Calculated properties

We ran LDA on WMn2Sn intermetallic (Fm-3m, no. 225) and found that its volume is 13.4 Å³/atom. When WMn2Sn (Fm-3m) is measured, the volume is 15.75 Å³/atom (diffraction). We ran PBEsol on an isolated sheet of lutetium niobium selenide (LuNbSe4) (uniaxially strained in-plane by +0.75%, normal to a shortest lattice vector) and found that its work function is 5.69 eV. When Ga4PSb3 (Pmm2) (on the lattice of In4PSb3) is calculated with PBEsol (remark: doubtful), the density of states within about 0.2 eV of the Fermi level is 0.043 states/eV per atom. When cadmium zinc telluride (CdZnTe2) (I-42d, no. 122) is calculated with bond-order (force field), the bulk modulus is 45 GPa. When C1 Si3 (P3m1, no. 156) is calculated with PBEsol, the volume is 14.5 Å³/atom. We ran SevenNet-0+D3(BJ) (machine-learned potential) on tetragonal BaTiO3 (P4mm) (+2.4% uniaxial strain along [001]) and found that its energy relative to the unstrained cell is 1.407 meV/atom and its uniaxial stress, positive in tension is 1.353 GPa. We ran HSE06 on Hg2 S1 Te1 (P3m1, no. 156) ((0001) plane strained biaxially by +1%, remaining dimensions unchanged) and found that its theoretical band gap is 0.00 eV. When scandium aluminum nitride (Sc5Al2N7) (R-3m, no. 166) (at the lattice parameters of Sc5Ga2N7) is calculated with PBE, the mean electron effective mass is 0.32 m_e. We ran MS2 on cubic SrRuO3 (Pm-3m) (remark: not the ground state) and found that its volume is 12.3 Å³/atom. Measurements on SrRuO3 (Pnma) find a volume of 12.08 Å³/atom (diffraction). We ran LDA on Fe3Co2Ni (P2/m) (-1% biaxial strain in the (100) plane) and found that its net magnetic moment is 2.04 μB/atom. We ran PBE0 on cubic PbTiO3 (input space group Pmmm, No. 47) and found that its theoretical smallest direct gap is 3.471 eV. When cubic K2SnBr6 (Fm-3m) is calculated with AM05, the mean electron effective mass is 0.32 m_e. We ran PBE on RhCoAl2 intermetallic (P4/mmm, no. 123) (uniaxial strain ∥ [100]: +1.5%) and found that its lattice constant c is 2.930 Å, its density is 7.028 g/cm³, its mean distance to the nearest neighbour is 2.535 Å, its shortest distance from Al to its first shell of neighbours is 2.535 Å, its longest distance from Al to its first shell of neighbours is 2.563 Å and its mean transverse strain is -0.358 %. We ran PBEsol on Al4PAs3 (Pmm2) (+2.25% biaxial strain in the (001) plane) and found that its theoretical band gap is 1.11 eV. When Mg8S7Se (P3m1) (-1% uniaxial strain along [0001]) is calculated with r²SCAN, the mean electron effective mass is 0.27 m_e. We ran PBEsol on Ni (AFM, alternating (001) planes) (remark: doubtful) and found that its density of states within about 0.4 eV of the Fermi level is 2.113 states/eV per atom.